First-principles data

We ran PET-MAD-S 1.6 (machine-learned potential) on SnGeTe₂ (R3m) (under biaxial strain of +1% in the (0001) plane) and found that its mean atomic volume is 30.6 Å3/atom.

We ran GGA-PBE on rubidium-intercalated graphite (RbC₈) and found that its mean atomic volume is 13.7 Å3/atom.

When lautite (CuAsS) (Pnma) (+2% biaxial strain in the (001) plane) is calculated with GGA-PBE, the mean atomic volume is 20.4 Å3/atom. When unstrained CuAsS (Pnma) is measured, the volume is 19.35 Å³/atom (298 K, diffraction).

We ran GGA-PBEsol on La₂TiGaO₆ (R3̄) and found that its mean atomic volume is 11.9 Å3/atom.

When NbWMo2S8 (Pmm2) is calculated with GFN1-xTB (tight binding), the mean atomic volume is 17.1 Å3/atom.

When Sn5Si3 (Cm) is calculated with r²SCAN, the mean atomic volume is 29.1 Å3/atom.

We ran GGA-PBEsol on RuGe₂ (Fm3̄m) and found that its mean atomic volume is 16.8 Å3/atom.

We ran rev-vdW-DF2 on W₂SSe₃ (P3m1) and found that its mean atomic volume is 19.9 Å3/atom.